Simulation summary

Calculations on tetragonal Ba3Lu2O5Te in P4/mmm with DFT-r2SCAN yield a heat of formation of -3.19 eV atom⁻¹.

With r2SCAN+D4, we obtain for trigonal AgP2S6Sc in P-31c a heat of formation of -0.80 eV atom⁻¹.

With an independent-particle absorption spectrum (r2SCAN, shifted to HSE06's gap), we obtain for MgBe2P2 in P-3m1 an ion-clamped dielectric constant within the independent-particle approximation (IPA) of 8.57, an IPA birefringence Δn(0) in the static limit of 0.075, a static refractive index in the independent-particle approximation of 2.93, a polarization-dependent absorption edge shift of 0.17 eV and a calculated absorption onset relative to the band gap of 2.51 eV.

With DFT-PBEsol, we obtain for orthorhombic CaRhSi2 in Cmcm a cell volume per atom of 17.8 Å³ per atom.

Calculations on Na2Pt3Se4 in Fmmm with r2SCAN+rVV10 yield a calculated band gap Eg of 0.00 eV.

Calculations on hexagonal ordered Ba0.25Ca0.75Te in P6_3/mmc with DFT-HSE06 yield a calculated band gap Eg of 2.09 eV.

Calculations on rhombohedral I6K2MgSn in R3 with r2SCAN+rVV10 yield a decomposition energy (negative if stable) of 45 meV/atom.

Calculations on Tl4V2O7 in P63mc with r2SCAN+rVV10 yield a cell volume per atom of 21.4 Å³ per atom. In experiments on Tl4V2O7 (P-3m1), the volume is 18.17 Å³/atom (293 K, diffraction).

Calculations on TlMgVO4 in Pnma with r2SCAN+rVV10 yield a magnetization M of 0.00 μB/atom.

With DFT-HSE06, we obtain for MgWO4 in P2/c a calculated smallest valence-to-conduction band separation at the same k-point of 4.72 eV. As measured, it has a band gap of 4.06 eV (wolframite, direct, optical absorption).

Calculations on monoclinic Hf2Li10MoN8 in P2_1/m with DFT-r2SCAN yield a conduction-band effective mass of 1.37 m0.

With DFT-PBEsol, we obtain for CrB-type AlHf an intrinsic coherence length ξ0 of 920 nm, a λep⟨(ħω)²⟩ of 139 meV², an intrinsic London penetration depth of 51 nm and an Allen–Dynes logarithmic average frequency of 12.8 meV.

Calculations on tetragonal BiBr4Cs in P4/nbm with DFT-HSE06 yield a calculated smallest valence-to-conduction band separation at the same k-point of 2.28 eV.

Calculations on hexagonal Nb2O3Ta in P-62m with DFT-r2SCAN yield a majority-minus-minority spin polarisation of the current of 0.0 %, a lowest Drude plasma frequency in any crystal direction of 4.90 eV, a highest Drude plasma frequency along any direction of 5.18 eV, a ρλ figure of merit of 7.9 10⁻¹⁶ Ω m², a (ρλ)_min (best transport axis) of 7.8 10⁻¹⁶ Ω m² and a ρλ figure of merit along the least favorable axis of 8.0 10⁻¹⁶ Ω m².

With r2SCAN+rVV10, we obtain for Rb2Te7 in P4/m a density of 4.62 g/cm³, a decomposition energy (negative if stable) of 130 meV/atom, an energy of cohesion of 2.50 eV atom⁻¹ and a total density of states (TDOS) at EF of 0.55 per eV per atom.

With r2SCAN, at 300 K with vibrations, we obtain for orthorhombic NiSiTa in Pnma an equilibrium volume at 300 K (r2SCAN + phonons) of 13.35 Å³ per atom.

Calculations on tetragonal CsGaO2 in I-42d with DFT-r2SCAN yield a high-frequency dielectric constant ε∞ of 3.33, a frequency of the softest optical mode at the Brillouin-zone center of 68 cm-1 and a highest zone-centre phonon wavenumber with the longitudinal-optical (LO) correction of 818 cm-1.

With DD-RSH-CAM with spin-orbit coupling, we obtain for orthorhombic Br2Na5PS4 in Amm2 a calculated band gap Eg of 5.44 eV.

Calculations on orthorhombic BaGeKP2 in Fmmm with an independent-particle absorption spectrum (r2SCAN+rVV10, shifted to HSE06's gap) yield a theoretical maximum solar cell efficiency for a film 50 nm thick of 18.5 %, a Δn at 589 nm of 0.562, a refractive index at 589 nm of 2.51 and a calculated absorption onset relative to the band gap of 0.15 eV.

With AMSET (r2SCAN's bands fitted to HSE06's, with spin-orbit coupling), we obtain for orthorhombic H4Li2Mg in Cmmm (temperature: 600, bands: hse06, carriers: holes, doping: 21) a polar optical phonon scattering rate of holes in the pure crystal at 600 K of 263.1 per ps and an AMSET thermopower at 600 K for hole doping of 10²¹ cm⁻³ of 169 μV K⁻¹.

Calculations on trigonal GeMoN2S in P3m1 with DD-r2SCANH with spin-orbit coupling yield a calculated band gap Eg of 1.88 eV.

Calculations on cubic H6K2MgRu in Fm-3m with rev-vdW-DF2 yield a heat of formation of -0.20 eV atom⁻¹.

With DFT-r2SCAN, we obtain for AgZn2InS4 in Pmn21 a cell volume per atom of 21.9 Å³ per atom.

With DFT-PBEsol, we obtain for BaThN2 in P63/mmc (temperature: 300) a maximum directional κ_lat at T = 300 K from the phonon BTE with PBEsol force constants of 4.70 W/mK, a lowest directional κL at 300 K from the PBEsol phonon Boltzmann transport equation of 3.60 W/mK, a max/min anisotropy ratio of κ_lat at 300 K from Boltzmann transport calculations using the PBEsol functional of 1.31, an orientation-averaged κph at 300 K with all elements monoisotopic, from PBEsol Boltzmann transport of 4.35 W/mK, a mean phonon linewidth-to-frequency ratio at 300 K in PBEsol of 4.3 % and a Λ50 (PBEsol phonon BTE, 300 K) of 12.5 nm.

With DFT-r2SCAN, we obtain for orthorhombic BiFMgO3 in Amm2 a heat of formation of -1.90 eV atom⁻¹.

Calculations on Na2Te in Fm-3m with G₀W₀@r2SCAN (with r2SCAN's spin-orbit coupling added) yield a calculated Eg^dir (G0W0+SOC) of 3.78 eV and a calculated Eg,dir − Eg (G0W0+SOC) of 0.00 eV.

With r2SCAN+rVV10, we obtain for orthorhombic ordered CrSeI0.5Cl0.5 in Pmm2 (remark: the magnetic order is undecided) a maximum local magnetic moment of 2.89 Bohr magnetons, a saturation magnetization of 0.48 T and a min(E_non-FM) − EFM of 0.0 meV per magnetic atom.

With r2SCAN with spin-orbit coupling, we obtain for rhombohedral BiKSe2 in R-3m (temperature: 300, doping: 20) a conductivity effective mass at an electron concentration of 10²⁰ cm⁻³ and 300 K of 0.36 m0, a (S²σ)_max for electron doping (CRTA, τ = 10 fs, T = 300 K) of 3.4 μW/(cm K²), a peak thermoelectric power factor (PF) for electrons along the most favorable axis at 300 K with a constant relaxation time of 10 fs of 5.0 μW/(cm K²), a p-type conductivity mass at 300 K and a doping level of 10²⁰ cm⁻³ of 1.57 m0, a p-type power factor maximised over carrier concentration at 300 K for a 10 fs scattering time of 49.9 μW/(cm K²) and a peak thermoelectric power factor (PF) for holes along the most favourable axis at 300 K with a constant relaxation time of 10 fs of 73.2 μW/(cm K²).

Calculations on tetragonal BaBiRa in P4/nmm with r2SCAN+rVV10 yield a maximum local magnetic moment of 0.24 Bohr magnetons, a saturation magnetization of 0.00 T and a min(E_non-FM) − EFM of -12 meV per magnetic atom.

Calculations on InTiO3 in P-31m with a calculation of effective masses (r2SCAN on HSE06's structure, without spin-orbit coupling) yield an average effective mass of holes with the r²SCAN functional of 0.72 m0, an electron DOS mass of 4.30 m0, a lightest principal electron mass of 0.87 m0, a heaviest principal electron mass of 1.82 m0, an energy separation to the next conduction band at the CBM of 0.52 eV and a hole DOS mass of 1.06 m0.

Calculations on orthorhombic BrN3Rb2 in Pmc2_1 with DFT-HSE06 yield a calculated smallest valence-to-conduction band separation at the same k-point of 5.43 eV.

With DFT-r2SCAN, we obtain for hexagonal Er5Ga3 in P6_3/mcm a density of 8.63 g/cm³, a decomposition energy (negative if stable) of 31 meV/atom and a total density of states (TDOS) at EF of 0.92 per eV per atom.